K3HgInTeS3 (P21/c) by HSE06 with spin-orbit coupling -> HSE06 band-gap energy (SOC included) 2.23 eV, valence-band-edge spin splitting calculated with HSE06 0.000 meV, HSE06 linear spin-splitting constant α_VBM 0.00 eV Å, Rashba character of the spin texture around the valence band maximum in HSE06 0.00 %, HSE06 spin splitting at the conduction band minimum 0.000 meV, CBM k-linear spin-splitting strength (HSE06+SOC) 0.00 eV Å
monoclinic CdMg2Te3 (Cc, #9) by HSE06 with spin-orbit coupling -> HSE06 band-gap energy (SOC included) 2.47 eV, valence-band-edge spin splitting calculated with HSE06 0.000 meV, HSE06 linear spin-splitting constant α_VBM 0.03 eV Å, Rashba character of the spin texture around the valence band maximum in HSE06 0.00 %, HSE06 spin splitting at the conduction band minimum 0.000 meV, CBM k-linear spin-splitting strength (HSE06+SOC) 0.02 eV Å
trigonal SrBaSF2 (P3m1, #156) by HSE06 with spin-orbit coupling -> HSE06 band-gap energy (SOC included) 4.56 eV, valence-band-edge spin splitting calculated with HSE06 0.000 meV, HSE06 linear spin-splitting constant α_VBM 0.00 eV Å, Rashba character of the spin texture around the valence band maximum in HSE06 0.00 %, HSE06 spin splitting at the conduction band minimum 0.000 meV, CBM k-linear spin-splitting strength (HSE06+SOC) 0.01 eV Å
monoclinic germanium arsenide (C2/m, #12) by HSE06 with spin-orbit coupling -> HSE06 band-gap energy (SOC included) 1.78 eV, valence-band-edge spin splitting calculated with HSE06 0.000 meV, HSE06 linear spin-splitting constant α_VBM 0.00 eV Å, Rashba character of the spin texture around the valence band maximum in HSE06 0.00 %, HSE06 spin splitting at the conduction band minimum 0.000 meV, CBM k-linear spin-splitting strength (HSE06+SOC) 0.00 eV Å [experiment: band gap 0.8 eV (monoclinic layered, single crystal, 77 K, scanning tunnelling spectroscopy)]
cubic Cd3HgS4 (P-43m, #215) by HSE06 with spin-orbit coupling -> HSE06 band-gap energy (SOC included) 1.65 eV, Δ_SO (HSE06+SOC) 0.041 eV, valence-band-edge spin splitting calculated with HSE06 4 meV, HSE06 spin splitting at the conduction band minimum 0.000 meV, CBM k-linear spin-splitting strength (HSE06+SOC) 0.00 eV Å, Rashba character of the spin texture around the conduction band minimum in HSE06 0.00 %
monoclinic Cd2Si2SbAs3 (C2, #5) by HSE06 with spin-orbit coupling -> HSE06 band-gap energy (SOC included) 1.08 eV, valence-band-edge spin splitting calculated with HSE06 15 meV, HSE06 linear spin-splitting constant α_VBM 0.48 eV Å, Rashba character of the spin texture around the valence band maximum in HSE06 9 %, uniaxial share of the spin texture around the valence band maximum, calculated with HSE06 68 %, HSE06 overall share of valence-band-edge spins along a single axis 66 %
orthorhombic Mo2WTe6 (Cmcm, #63) by HSE06 with spin-orbit coupling -> HSE06 band-gap energy (SOC included) 1.09 eV, valence-band-edge spin splitting calculated with HSE06 0.000 meV, HSE06 linear spin-splitting constant α_VBM 0.00 eV Å, Rashba character of the spin texture around the valence band maximum in HSE06 0.00 %, HSE06 spin splitting at the conduction band minimum 0.000 meV, CBM k-linear spin-splitting strength (HSE06+SOC) 0.00 eV Å
tetragonal Be6Mg2Te7Se (P-4m2, #115) by HSE06 with spin-orbit coupling -> HSE06 band-gap energy (SOC included) 2.25 eV, valence-band-edge spin splitting calculated with HSE06 0.000 meV, HSE06 linear spin-splitting constant α_VBM 0.01 eV Å, Rashba character of the spin texture around the valence band maximum in HSE06 0.00 %, HSE06 spin splitting at the conduction band minimum 0.000 meV, CBM k-linear spin-splitting strength (HSE06+SOC) 0.00 eV Å
monoclinic SbB3N3Cl3 (P2_1, #4) by HSE06 with spin-orbit coupling -> HSE06 band-gap energy (SOC included) 3.34 eV, valence-band-edge spin splitting calculated with HSE06 0.000 meV, HSE06 linear spin-splitting constant α_VBM 0.00 eV Å, Rashba character of the spin texture around the valence band maximum in HSE06 0.00 %, HSE06 spin splitting at the conduction band minimum 69 meV, CBM k-linear spin-splitting strength (HSE06+SOC) 0.28 eV Å